| Crystal | Space group | Case | Method | Remark | Maximum zone-center phonon frequency (no LO-TO splitting) [cm-1] | experiment |
|---|---|---|---|---|---|---|
| diamond cubic tin | - | shear strain of +6.75% between the [110] and [001] directions | DFT-PBEsol | without LO-TO splitting | 183 | Sn (diamond cubic (alpha-Sn), Fd-3m): highest zone-centre phonon 198 cm⁻¹ (film, 300 K, Raman spectroscopy) |
| AuSn2In | I-4m2 | cell parameters taken from AuAg2In | DFT-PBEsol | without LO-TO splitting | 219 | - |
| Ga3AlP4 | P-4m2 | - | DFT-PBEsol | without LO-TO splitting | 451 | - |
| Sr2Mg3O5 | Immm | - | DFT-PBEsol | without LO-TO splitting | 595 | - |
| MgIn2GeN4 | I-42m | - | DFT-PBEsol | without LO-TO splitting | 677 | - |
| SrMg2Ti2O7 | Imm2 | under 4 GPa pressure | DFT-r2SCAN | without LO-TO splitting | 805 | - |
| In2Si2S3O3 | P1 | -2% uniaxial strain along [001] | DFT-HSE06 | without LO-TO splitting | 890 | - |
| TiSiO4 (titanium orthosilicate) | Cmmm | under 15 GPa pressure | DFT-PBEsol | without LO-TO splitting | 914 | - |
| Sc4AsSe3 | Cmmm | under biaxial strain of +1% in the (001) plane | DFT-PBEsol | without LO-TO splitting | 264 | - |
| L12 Ni3Sn | Pm-3m | under uniaxial strain of +1.6% in the [001] direction, other dimensions fixed | PET-OMAD-S (machine-learned potential) | without LO-TO splitting | 251 | - |
| Au2C | P63/mmc | - | DFT-r2SCAN | without LO-TO splitting | 234 | - |
| Cd4Zn3S5Te2 | R3m | under 3 GPa pressure | DFT-PBEsol | without LO-TO splitting | 334 | - |
| AlBAsSb | Pmm2 | - | BEEF-vdW | without LO-TO splitting | 545 | - |
| Mo3Cr5 | P4/mmm | - | DFT-r2SCAN | without LO-TO splitting | 322 | - |
| YZr2Al6 | P6/mmm | - | DFT-PBEsol | without LO-TO splitting | 429 | - |
| Ni2Ag3 | R-3m | - | DFT-r2SCAN | without LO-TO splitting | 225 | - |
| NbMoPd | P4/nmm | -2% biaxial strain in the (001) plane | DFT-HSE06 | without LO-TO splitting | 289 | - |
| Al5P2As2Sb | Imm2 | - | PET-OMAD-S (machine-learned potential) | without LO-TO splitting | 426 | - |
| VIr2Rh | P4/mmm | +2% biaxial strain in the (110) plane, other dimensions held | BEEF-vdW | without LO-TO splitting | 194 | - |
| Zr2InGa | P4/mmm | - | DFT-PBEsol | without LO-TO splitting | 224 | - |
| MgY2Te4 | R-3m | cell parameters taken from MgBi2Te4 | rVV10 | without LO-TO splitting | 217 | - |
| β-magnesium silver antimonide | - | ε_biax = +2.25% in the (100) plane, all other strains zero | DFT-HSE06 | without LO-TO splitting | 186 | - |
| BaInPdCd | R3m | - | DFT-r2SCAN | without LO-TO splitting | 150 | - |
| Lu3NbO7 | Cmcm | - | DFT-r2SCAN | without LO-TO splitting | 926 | - |